{"compound": "TaSe3", "space_group": "P21/m, monoclinic", "method": "optB86b-vdW", "mean atomic volume [Å³/atom]": 21.6}
{"compound": "Ag2Cr3Hf4Si3O24", "space_group": "P1", "method": "HSE06 hybrid DFT", "calculated energy band gap [eV]": 1.72}
{"compound": "Na2InAlSn4", "space_group": "P21, monoclinic", "system": "temperature: 900, bands: hse06, carriers: electrons, doping: 19", "method": "strained cells' levels (r²SCAN, without spin-orbit coupling)", "deformation potential Ξ of the conduction band [eV]": 0.8}
{"compound": "calcite-type VBO3", "method": "r²SCAN+U+rVV10", "mean atomic volume [Å³/atom]": 8.9, "experiment": "volume 8.64 Å³/atom (diffraction)"}
{"compound": "Cu2CdZnTe4", "space_group": "Pmn21, orthorhombic", "method": "r2SCAN meta-GGA", "shear modulus of elasticity [GPa]": 12, "Young modulus [GPa]": 32}
{"compound": "Ba3WO6", "space_group": "I41/a, tetragonal", "system": "temperature: 300", "method": "Boltzmann equation in r²SCAN+U", "directionally averaged κ_L at 300 K (BTE, r2SCAN+U) [W/m-K]": 0.85, "lowest directional κ_L at 300 K (r2SCAN+U, phonon BTE) [W/m-K]": 0.77, "r2SCAN+U Boltzmann-transport phonon thermal conductivity anisotropy factor (highest/lowest direction) at T = 300 K": 1.16, "average frequency-normalised phonon broadening at 300 K at the r2SCAN+U level [%]": 5.8, "relative coherence contribution to the lattice thermal conductivity at 300 K (r2SCAN+U) [%]": 60}
{"compound": "Ca2Ti3N5", "space_group": "R-3m, rhombohedral", "method": "r2SCAN meta-GGA", "mean atomic volume [Å³/atom]": 11.1}
{"compound": "NaZn2Bi2", "space_group": "P-3m1, trigonal", "method": "r²SCAN+rVV10", "calculated energy band gap [eV]": 0.00}
{"compound": "BaAgScTe3", "space_group": "Cmcm", "method": "r2SCAN meta-GGA", "net magnetization [μB per atom]": 0.00}
{"compound": "B2P2H10", "space_group": "P1, triclinic", "method": "HSE06 hybrid DFT", "calculated minimum direct band gap [eV]": 6.65}
{"compound": "GaVO4", "space_group": "Cc, monoclinic", "method": "a learned potential, harmonic, on a structure that the potential relaxed and DFT didn't", "lowest zone-center optical phonon frequency (MLIP, imaginary shown as negative) [cm^-1]": 64, "highest Γ-point phonon frequency without LO-TO splitting (machine-learning potential) [cm^-1]": 1009, "phonon ω_min over cell-doubling q (ML potential, < 0 if imaginary) [cm^-1]": 28, "imaginary soft-mode frequency from an ML potential (most negative value, 0 if none) [cm^-1]": 0, "upper limit of the phonon spectrum predicted by an ML potential [cm^-1]": 1023, "average phonon frequency from a machine-learning interatomic potential [cm^-1]": 413}
{"compound": "Tl2CdSiTe4", "space_group": "I-42m", "method": "r²SCAN+rVV10", "ΔH_f [eV per atom]": -0.35}